Computed values

Within r2SCAN, BaAl2HfO6 (barium aluminum hafnium oxide) (P4/mmm, No. 123) is found to have an electron effective mass of 0.58 m_e.

Within PBE+D3(BJ), Al2 S1 Se1 (P-6m2, No. 187) (at 2 GPa) is found to have a volume of 21.7 A^3/atom.

Within r2SCAN+D4, Ag1 Bi1 I1 Sb1 (R3m, No. 160) is found to have a volume of 31.5 A^3/atom.

A 2D sheet of ferrous iodide (FeI2) was studied in HSE06, where its total magnetic moment per atom equals 1.33 Bohr magnetons per atom.

Within rev-vdW-DF2, SiC (P63/mmc) is found to have an a-axis length of 3.101 Å, a c-axis lattice parameter of 6.988 Å, a theoretical density of 2.288 g/cm^3 and a ⟨d_NN⟩ of 1.791 Å. As measured, SiC (phase not stated) has a density of 3211 kg/m³, or 3.211 g/cm³.

Within LDA, Pb7 Se6 Te1 (C2/m, No. 12) is found to have a compression modulus of 57 GPa.

Nb3VC2N2 (R3m) was studied in PET-OMAD-S (machine-learned potential), where its ΔE_f equals -0.87 eV per atom.

Within MACE-MPA-0+D3(BJ) (machine-learned potential), LaYSc2O6 (P-3m1) (remark: without LO-TO splitting) is found to have a highest optical phonon frequency at Γ of 692 1/cm.

TaWCo6 (P4/mmm) was studied in SevenNet-0 (machine-learned potential), where its Hill shear modulus equals 72.94 GPa, its VRH-averaged elastic modulus E equals 199.8 GPa, its single-crystal elastic constant C11 equals 330.1 GPa, its single-crystal elastic constant C12 equals 226.7 GPa, its single-crystal elastic constant C13 equals 222.8 GPa and its single-crystal elastic constant C33 equals 294.3 GPa.

Within PBEsol, TaMo2CuAl7 (Cm) is found to have a N(E) within ~0.4 eV of E_F of 0.412 states/eV per atom.

HfZr3S8 (Cmmm) was studied in MACE-MPA-0 (machine-learned potential) (remark: doubtful: it relaxed to a cell whose proportions differ from the given one's by over 8%), where its compression modulus equals 103 GPa.

A 2D sheet of germanium monoselenide (GeSe) was studied in RPBE (remark: doubtful: it relaxed to a cell whose proportions differ from the given one's by over 8%), where its E_vac − E_VBM equals 4.99 eV.

Within PBE, Ge1 Ni1 Pd1 Si1 (Pmm2, No. 25) (at 1.5 GPa) is found to have an a-axis length of 3.333 Å, a lattice parameter b of 3.341 Å, a c-axis lattice parameter of 4.975 Å, a theoretical density of 7.967 g/cm^3, a ⟨d_NN⟩ of 2.384 Å and a minimum distance from Pd to its nearest neighbors of 2.394 Å.

C1 Gd3 Sb1 (Pm-3m, No. 221) (+4.5% shear, axes [110] and [001]) was studied in PBE (remark: doubtful), where its N(E) within ~0.2 eV of E_F equals 0.885 states/eV per atom and its degree of spin polarisation around E_F equals -29.56 %.

Within PBE, TaNbO5 (tantalum niobium oxide) (Cm, No. 8) (+4.5% shear, axes [100] and [010]) is found to have a theoretical E_g (direct) of 2.812 eV.

Within PET-MAD-S 1.6 (machine-learned potential), intermetallic LiCrRu2 (Fm-3m, No. 225) (+0.5% isotropic strain within the (001) plane) (remark: without LO-TO splitting) is found to have a highest optical phonon frequency at Γ of 506 1/cm.

Within PET-OMAD-S (machine-learned potential), C1 Cl1 La1 N2 (P2_1/m, No. 11) (+4.5% isotropic strain within the (001) plane) is found to have a volume of 16.9 A^3/atom. When unstrained C1 Cl1 La1 N2 (P21/m) is measured, the volume is 15.92 Å³/atom (diffraction).

GaAlO3 (gallium aluminum oxide) (R-3, No. 148) ((0001)-plane biaxial strain: +1.5%, cell clamped out of plane) was studied in PBE, where its ⟨d_NN⟩ equals 1.921 Å, its minimum distance from O to its nearest neighbors equals 1.913 Å and its maximum first-shell bond length around oxygen equals 2.154 Å.

Within PBEsol, Cs2HgSe (cesium mercury selenide) (P4/mmm, No. 123) (P4/mmm chemical order, 33% hetero-pairs) is found to have an energy difference ΔE with respect to the Fm-3m ordered configuration of 108.9 meV per atom.

rubidium cadmium trifluoride (RbCdF3) (Pm-3m, No. 221) was studied in LDA (VWN), where its theoretical E_g (direct) equals 4.109 eV.

Sn2SSe3 (P-3m1) (-2% uniaxial strain along [1-100]) was studied in MACE-MPA-0+D3(BJ) (machine-learned potential), where its volume equals 24.6 A^3/atom.

TiNbSiGe (Pmm2) (+2% biaxial strain in the (001) plane, other dimensions held) was studied in r2SCAN, where its ⟨d_NN⟩ equals 2.646 Å, its minimum distance from Nb to its nearest neighbors equals 2.609 Å and its maximum first-shell bond length around niobium equals 3.210 Å.

Within PBE, In3P2As (P3m1) is found to have a theoretical E_g (direct) of 0.383 eV.

rhombohedral aluminium carbide (R-3m, No. 166) (-3% isotropic strain within the (0001) plane) was studied in CHGNet 0.3.0 (machine-learned potential), where its lowest zone-center optical phonon frequency (negative if imaginary) equals 150.4 1/cm.

Within LDA, Bi1 Ge1 Sb1 Se4 (R3m, No. 160) is found to have a volume of 25.0 A^3/atom.

ZrFe4Al8 (I4/mmm) (spins alternating (101) planes) was studied in LAK, where its total magnetic moment per atom equals 0.00 Bohr magnetons per atom.

PtNi3Si4 (platinum nickel silicide) (Pm, No. 6) (-3% strain applied along the [010] axis) was studied in CHGNet 0.3.0 (machine-learned potential), where its elastic strain energy equals 1.710 meV per atom and its uniaxial stress σ (positive in tension) equals -1.315 GPa.

Within LDA, zinc blende mercuric selenide (+1.2% isotropic strain within the (001) plane) is found to have a lowest zone-center optical phonon frequency (negative if imaginary) of 132.0 1/cm.

intermetallic TiHf (R-3m, No. 166) was studied in PET-OMAD-S (machine-learned potential), where its ΔE_f equals 0.10 eV per atom.

Within PBE, VFeN2 (vanadium iron nitride) (P-4m2, No. 115) is found to have a total magnetic moment per atom of 0.14 Bohr magnetons per atom.

Within PBEsol, EuYbMg4Bi4 (C2/m) (remark: 4f moments left out) is found to have a total magnetic moment per atom of 0.70 Bohr magnetons per atom.

Within LDA, intermetallic Ag2CuAl (Cm, No. 8) (Cm chemical order, 100% hetero-pairs) is found to have a theoretical bandgap of 0.00 eV.